DFT results

## CsI₃V in P6₃/mmc, (10-10) surface plane, d_slab = 6.9 Å
r²SCAN results
remark: not the ground state
largest local magnetic moment (spin contribution): 2.792 μB

## Al₁₂CdIn₁₁N₂₄ in Amm2
r2SCAN+D3(BJ) results
remark: doubtful: the moment doesn't fit the electron count, so bands are partly filled on this k-mesh
largest local magnetic moment (spin contribution): 0.194 μB

## Cl₄K₂Ni in I4/mmm, (001) surface plane, d_slab = 15.0 Å
r2SCAN+rVV10 results
largest local magnetic moment (spin contribution): 1.667 μB

## AuMnO₃ in P2₁/m, (100) surface plane, d_slab = 8.9 Å
r²SCAN results
remark: not the ground state
largest local magnetic moment (spin contribution): 3.773 μB

## Ca₄IrO₆ in R-3c
TASK results
largest local magnetic moment (spin contribution): 0.617 μB
observed: ordered moment = 0.42 μB (for Ir, 4 K, neutron powder diffraction)

## ClO₃SeSm in Pnma
GGA-PBEsol results
largest local magnetic moment (spin contribution): 4.918 μB

## X1-Gd₂O₅Si
r²SCAN results
largest local magnetic moment (spin contribution): 6.871 μB

## Cs₂F₄V in I4/mmm, (100) surface plane, d_slab = 8.5 Å
r²SCAN results
remark: not the ground state
largest local magnetic moment (spin contribution): 2.410 μB

## ClRb in R3m, S at the Cl position (site 2 of 2), with 25% sulfur
HSE results
remark: doubtful: differences from other cells or methods may come from unequal k-meshes, smearings or other settings
largest local magnetic moment (spin contribution): 0.589 μB

## CrNaSe₂ in R3m
HSE results
largest local magnetic moment (spin contribution): 3.168 μB
observed: CrNaSe2 (R-3m): ordered moment = 2.36 μB (for Cr, powder neutron diffraction)

## langasite-type Fe₃O₁₄SbSi₂Sr₃
r²SCAN results
remark: not the ground state
largest local magnetic moment (spin contribution): 3.897 μB
observed: ordered moment = 4.31 μB (for Fe, 1.8 K, neutron powder diffraction)

## CoRhSnTi in F-43m, (110) surface plane, d_slab = 6.5 Å
GGA-PBEsol results
remark: not the ground state; doubtful
largest local magnetic moment (spin contribution): 0.000 μB

## CrO₆OsTl in P312, (11-20) surface plane, d_slab = 10.2 Å
HSE results
largest local magnetic moment (spin contribution): 2.003 μB

## MnO₆PbTe in P312
HSE results
remark: not the ground state
largest local magnetic moment (spin contribution): 2.750 μB

## Br₄Cl₂RuTl₂ in C2/m, (110) surface plane, d_slab = 5.7 Å
HSE results
largest local magnetic moment (spin contribution): 1.523 μB

## Ga₂Mn₂Si in P-3m1, (0001) surface plane, d_slab = 5.0 Å
HSE results
largest local magnetic moment (spin contribution): 3.937 μB

## Ba2SrFeO6 in I4/m, (100) surface, 5.9 Å film
r²SCAN results
largest local magnetic moment (spin contribution): 2.213 μB

## Ba₂CrNbO₆ in Fm-3m
r²SCAN results
remark: not the ground state
largest local magnetic moment (spin contribution): 2.536 μB

## Cl₆HgMnRb₂ in Fm-3m, (100) surface plane, d_slab = 7.2 Å
LDA results
remark: not the ground state; doubtful: the run may have ended in a false, metastable or unconverged electronic or spin state
largest local magnetic moment (spin contribution): 2.943 μB

## orthorhombic CuGeO₃ in Pmma
HLE16 results
remark: not the ground state
largest local magnetic moment (spin contribution): 0.015 μB

## BrCrSe in P3m1
HSE results
largest local magnetic moment (spin contribution): 3.215 μB

## HfS₆VZr in R3, nanosheet, 1 layer thick
HSE06+D3(BJ) results
largest local magnetic moment (spin contribution): 1.043 μB

## Rb2ThPbS4 in P2/m, neutral Pb-on-Th antisite, 32-atom cell
LDA results
largest local magnetic moment (spin contribution): 0.000 μB

## TiFe2Si in Fm-3m, (110) surface, 4.0 Å film
BEEF-vdW results
remark: doubtful
largest local magnetic moment (spin contribution): 1.293 μB